First-principles data

When ordered GaSe0.5S0.5 (P6_3mc) (+2% uniaxial strain along [1-100], other dimensions held) is calculated with PBE+D3(BJ), the mean electron effective mass is 0.15 m_e.
We ran PBE+D3(BJ) on ordered MoS1.5Se0.5 (C2/m) (+1.6% biaxial strain in the (100) plane, other dimensions held) and found that its calculated smallest direct gap is 1.338 eV.
We ran GGA-PBE on copper indium oxide (P4mm) and found that its volume is 13.3 Å³/atom. In experiments on CuInO2 (R-3m), the volume is 13.60 Å³/atom (diffraction).
When wurtzite BP (P63mc) (-1% biaxial strain in the (0001) plane) is calculated with GGA-PBE (remark: without LO-TO splitting), the highest zone-center phonon frequency is 816 cm-1. Experiment gives unstrained BP (zinc blende, F-43m) a highest zone-centre phonon of 794 cm⁻¹ (300 K, Raman scattering).
When Cu2InAlO4 (P2/m) is calculated with r²SCAN (remark: doubtful: it includes the strain energy of another functional's geometry), the formation energy is -1.78 eV/atom.
When PbAs2S4 (Pnma) is calculated with PBEsol0, the calculated band gap is 2.03 eV.
When HCrO2 (Pm) (+1.2% uniaxial strain along [001]) is calculated with RPBE, the largest spin moment on one atom is 2.732 μB.
When Ag3NbS4 (P-43m) is calculated with GGA-PBEsol, the formation energy is -0.48 eV/atom.
We ran MACE-MPA-0 (machine-learned potential) on BaNi2AsP (I4mm) and found that its volume is 19.3 Å³/atom.
We ran GGA-PBEsol on divanadium carbide (P-3m1) and found that its volume is 10.6 Å³/atom. In experiments on V2C (Pbcn), the volume is 10.99 Å³/atom (diffraction).
When ZnCd5Te6 (P31m) is calculated with HSE06@PBE, the calculated smallest direct gap is 1.459 eV.
We ran GGA-PBE on lanthanum yttrium oxide (P3m1) (+1.5% uniaxial strain along [0001]) (remark: doubtful) and found that its hole mass (harmonic mean over directions) is 1.171 m_e.